When GaP (F-43m) is measured, the shear modulus is 56.5 GPa, the Young's modulus is 142.9 GPa (zincblende, isotropic polycrystal average), the C11 is 140 GPa, the C12 is 62.53 GPa (single crystal, 300 K), the C44 is 70.47 GPa (zincblende, single crystal, 300 K, n-type, 1-8e16 cm-3) and the Poisson's ratio is 0.307 (zincblende). When 3C-GaP is calculated with GFN1-xTB (tight binding), the Hill-averaged shear modulus G_H is 39.14 GPa, the isotropic Young's modulus in the Voigt–Reuss–Hill (VRH) scheme is 98.68 GPa, the second-order elastic constant C11 is 105.3 GPa, the second-order elastic constant C12 is 50.38 GPa, the second-order elastic constant C44 is 49.62 GPa and the ν_VRH is 0.261.
When CaAgGaSb2 (P3m1) (+2% biaxial strain in the (0001) plane, other dimensions held) is calculated with PW91, the density of states within about 0.2 eV of the Fermi energy is 0.284 states/eV per atom.
When K2TiCl6 (P21/c) (on the lattice of K2SnCl6) is calculated with HSEsol, the calculated smallest direct gap is 3.611 eV.
We ran LDA (VWN) on diamond cubic Pb and found that its density of states within about 0.2 eV of the Fermi energy is 0.281 states/eV per atom and its average v_F is 8.160 10⁵ m/s.
We ran PET-OMat-S (machine-learned potential) on ordered Ga0.5Al0.5N (P3m1) (+3% biaxial strain in the (0001) plane, other dimensions held) and found that its elastic strain energy is 27.12 meV/atom and its avg. in-plane stress (+ = tension) is 12.13 GPa.
In experiments on ZnTe (P63mc), the volume is 27.59 Å³/atom (diffraction). When wurtzite ZnTe is calculated with Stillinger-Weber (force field), the mean atomic volume is 28 Å^3/atom.
We ran GGA-PBE on ordered Mg0.5Cd0.5In2O4 (F-43m) (on the lattice of MgCdGa4O8) and found that its calculated smallest direct gap is 2.270 eV.
When HfSiO4 (Fmmm) (-0.8% uniaxial strain along [010]) is calculated with GGA-PBEsol, the elastic strain energy is 0.266 meV/atom and the axial stress under uniaxial loading (tensile positive) is -0.409 GPa.
In experiments on GaAs (F-43m), the bulk modulus is 77 GPa (zincblende). When zinc-blende GaAs (F-43m) is calculated with GGA-PBEsol, the bulk modulus K is 71 GPa.
When a two-dimensional (2D) nanosheet of NiClI is calculated with r²SCAN (remark: doubtful), the ionisation energy is 6.2 eV.
Experiment gives Rh (Fm-3m) a C44 of 184.1 GPa (single crystal, 300 K). We ran GGA-PBE on fcc Rh and found that its second-order elastic constant C44 is 182.5 GPa.
When PbLi2NAs (P4/mmm) (+1% biaxial strain in the (001) plane) is calculated with rSCAN, the mean atomic volume is 16 Å^3/atom.